DFT results

| compound | symmetry | system | functional | remark | average volume per atom [Å³ per atom] | experimental value |
|---|---|---|---|---|---|---|
| half-Heusler LiCaP | F-43m | - | PET-OMAD-S (machine-learned potential) | - | 22.2 | - |
| Cd2ZnTe3 | P3m1, trigonal | - | DFT (r2SCAN) | - | 33.0 | - |
| Pb5C4Ge | I-4m2, tetragonal | - | DFT (r2SCAN) | - | 21.2 | - |
| zinc-blende ZnSe | F-43m | -2% biaxial strain in the (110) plane | Stillinger-Weber (force field) | - | 22.2 | unstrained ZnSe (F-43m): volume = 22.76 Å³/atom (diffraction) |
| BaSr2Zr3O9 | P4/mmm, tetragonal | - | DFT-PBEsol | - | 14.3 | - |
| Zr2BiAsSe2 | Cm | - | DFT (r2SCAN) | - | 22.7 | - |
| La2NiGa | Amm2, orthorhombic | - | DFT-PBEsol | - | 23.9 | - |
| Ti6Al3C2N | Cm, monoclinic | +2.4% biaxial strain in the (010) plane | DFT (r2SCAN) | - | 14.1 | - |
| K2MgBrClI2 | Immm, orthorhombic | - | DFT (r2SCAN) | - | 33.9 | - |
| Na2SnZrS4 | P2/m | - | DFT (r2SCAN) | - | 22.0 | - |
| Cu3O | P-31m, trigonal | at 3 GPa | r2SCAN+D4 | - | 10.4 | - |
| LiHfIrSn | F-43m, cubic | - | PET-OMAD-S (machine-learned potential) | - | 16.4 | - |
| Mn2N | P6_3/mmc, hexagonal | - | HISS | - | 8.6 | - |
| Sr2MgAlIn2 | Cm | +1.5% uniaxial strain along [010] | MS-PBEl | - | 29.7 | - |
| Zr4CoPd | P4/mmm | - | SevenNet-l3i5 (machine-learned potential) | - | 19.2 | - |
| MgScZnGa | Pmmm, orthorhombic | - | PET-OMat-S (machine-learned potential) | - | 18.5 | - |
| Y4Au3Li | P4/mmm, tetragonal | - | DFT (r2SCAN) | - | 23.8 | - |
| IrPtNi2Si2 | P4mm | - | hybrid DFT (HSE06) | - | 12.3 | - |
| AlCl2I | C2/m, monoclinic | - | rVV10 | - | 33.0 | - |
| ordered Zr0.5Ti0.5Se2Br2 | C2, monoclinic | - | rVV10 | - | 27.0 | - |
| ordered Sr0.75Ba0.25S | Pm-3m, cubic | - | r2SCAN+D4+SOC | - | 28.9 | - |
| Sb2S3 | P2_1/m, monoclinic | - | HISS | - | 25.9 | Sb2S3 (Pnma): volume = 24.37 Å³/atom (diffraction) |
| SrAgAuGe2 | I-4m2 | - | optPBE-vdW | - | 22.3 | - |
| BeAu2I3Br | Cm | - | DFT (r2SCAN) | doubtful: this method may have relaxed the cell to another structure than the given one | 34.1 | - |